DFT results

C15 TaCo2 (space group #227) / PBE / cell length a 6.725 Å; vs experimental value: a = 6.761 Å (C15, 298 K)
rock-salt strontia (space group #225) / PBE / volume per atom 17.5 Å3/atom; vs experimental value: volume = 17.18 Å³/atom (diffraction)
pyrochlore lanthanum hafnium oxide (space group #227) / HSE06+D3 / maximum Gamma-point phonon wavenumber with the LO-TO correction 781 cm^-1
Li2GeO3 (space group Cmc21) / optB88-vdW / cell length a 9.621 Å / cell parameter along the b axis 5.474 Å / c-axis lattice parameter 4.902 Å; vs experimental value: a = 9.634, b = 5.481, c = 4.843 Å (diffraction, on the paper's own axes)
Ba3P3O10Cl (space group #29) / PBE / volume per atom 17.3 Å3/atom; vs experimental value: volume = 16.64 Å³/atom (293 K, diffraction)
O3-LCO / r2SCAN / isotropic modulus of rigidity 102 GPa / effective isotropic Young modulus Y 254 GPa / isotropic Poisson ratio ν 0.242 / C11 401 GPa / C12 108 GPa / C13 67.9 GPa; vs experimental value: shear modulus = 80 GPa (pulse-echo ultrasound), Young's modulus = 198 GPa (pulse-echo ultrasound), Poisson's ratio = 0.24 (pulse-echo ultrasound)
NaYbP2S6 (space group #2) / r2SCAN / cell length a 6.926 Å / cell parameter along the b axis 7.125 Å / c-axis lattice parameter 9.169 Å / α 86.97 degrees / β angle 87.92 degrees / unit-cell parameter γ 88.34 degrees
distorted inverse spinel lithium copper vanadate / PBE (remark: of the electrons alone, at long wavelengths) / optical index n 2.57 / optical anisotropy Δn 0.698
alpha-aluminum oxide (space group #167) / r2SCAN0 / Debye characteristic temperature 1070 K; vs experimental value: Debye temperature = 1030 K (corundum, 298 K, from elastic constants, from room-temperature elastic moduli)
CsCl-type CsBr (space group Pm-3m) / revTPSS / longitudinal elastic wave velocity 2.36 km s⁻¹ / transverse sound velocity 1.39 km s⁻¹ / Debye characteristic temperature 133 K; vs experimental value: longitudinal speed of sound = 2.464 km/s (CsCl structure, polycrystal, derived from elastic constants and density, VRH average), transverse speed of sound = 1.393 km/s (CsCl structure, polycrystal, derived from elastic constants and density, VRH average), Debye temperature = 125 K (from measurements near half the Debye temperature)
L10 iron platinum (space group #123) / r2SCAN+D3 / longitudinal elastic wave velocity 4.82 km s⁻¹ / transverse sound velocity 2.49 km s⁻¹ / Debye characteristic temperature 343 K; vs experimental value: FePt (L1_0, P4/mmm): Debye temperature = 340 K (correlated Debye model)
FeSi-type osmium monosilicide / BEEF-vdW / calculated VBM–CBM gap 0.52 eV; vs experimental value: band gap = 0.34 eV (cubic)
AlB2-type vanadium diboride (space group #191) / vdW-DF3-opt2 / C33 494 GPa / C44 231 GPa / C66 284 GPa
Rb3Ti3O(PO4)3(P2O7) (space group Pca21), on the r2SCAN structure / TASK / calculated VBM–CBM gap 3.43 eV; vs experimental value: band gap = 3.54 eV (orthorhombic, UV-Vis diffuse reflectance)
orthorhombic zinc germanium nitride (space group #33), r2SCAN-optimized structure / G0W0@HSE06 / calculated smallest direct gap 3.78 eV; vs experimental value: band gap = 3.4 eV (vapor-liquid-solid grown, photoluminescence)
L12 ZrRh3 (space group Pm-3m) / PBEsol / C33 355 GPa / C44 161 GPa / C66 161 GPa
hcp chromium monohydride / LAK / spin magnetic moment of Cr 2.67 Bohr magnetons
Sr2CuO2Cl2 (space group I4/mmm), on the r2SCAN structure / r2SCAN with independent particles and r2SCAN's gap (remark: at long wavelengths) / optical index n 2.32 / optical anisotropy Δn 0.566
Mn4Nb2O9 (space group #165) / PBE+U / static dielectric constant κ 20.6; vs experimental value: static permittivity = 16 (ordered corundum-type, ceramic, at microwave frequencies)
Cs2MgGe3Se8 (space group P212121), on the r2SCAN+rVV10 structure / mTASK / calculated VBM–CBM gap 2.74 eV; vs experimental value: band gap = 2.04 eV (orthorhombic)
ErAG (ErAG) / RPBE (remark: 4f levels left out) / calculated smallest direct gap 4.89 eV
TlAgSe2 (space group #162), r2SCAN+rVV10 optimized structure / HISS / calculated VBM–CBM gap 0.00 eV; vs experimental value: TlAgSe2 (phase not stated): band gap = 0.72 eV
CsNbB2O6 (space group #31) / PBEsol / heat of formation -2.57 eV per atom
mercuric potassium cyanide (space group #227) / SCAN / heat of formation 0.00 eV per atom; vs experimental value: formation enthalpy = -32.2 kJ/mol, or -0.0303 eV/atom